Calculated properties

In4NP2As (space group Pmm2) / B3LYP / calculated E_gap: 0.61 eV
BaCaIrAgN (space group #74) / HISS+SOC / calculated E_gap: 0.00 eV
NaMgAuF6 (space group #149) / HSE (remark: doubtful: the cells may be in different spin or electronic states, so their differences needn't come from the stated change) / calculated E_gap: 0.00 eV
ordered W0.5Mo0.5O3 (space group #160), at 6 GPa / revPBE0 / calculated E_gap: 4.17 eV
AlBN2 (space group Pmn21) / LC-ωPBE / calculated E_gap: 11.10 eV
PtNiCuAl3 (space group #99) / vdW-DF2 / calculated E_gap: 0.00 eV
MgPd2Al (space group #225) / r2SCAN+D3(BJ)-ATM / calculated E_gap: 0.00 eV
MgZrRu4 (space group #216), (001) in-plane biaxial strain of +1% / OFR2 / calculated E_gap: 0.00 eV
Cd4SSe2Te (space group #38) / HSE / calculated E_gap: 1.09 eV
BaScAl (space group #129) / HSE / calculated E_gap: 0.00 eV
GaZn2SbSO5 (space group #1) / HSE / calculated E_gap: 1.85 eV
corundum-type divanadium trioxide, uniaxial strain ∥ [0001]: +0.8% / HSE (remark: doubtful) / calculated E_gap: 1.09 eV [lab value: unstrained V2O3 (phase not stated): band gap = 0.6 eV (approximate, insulating phase below about 150 K)]
BaCu2Ga (space group #12) / HSE / calculated E_gap: 0.00 eV
B2 ruthenium monoaluminide / r2SCAN-L / calculated E_gap: 0.00 eV [lab value: band gap = 0 eV (metallic, no gap)]
Z-phase TaCrN (space group P4/nmm), +1% biaxial strain in the (100) plane / HISS / calculated E_gap: 0.00 eV
WCo3Al2 (space group #123), (001) in-plane biaxial strain of +0.75% / HSE / calculated E_gap: 0.00 eV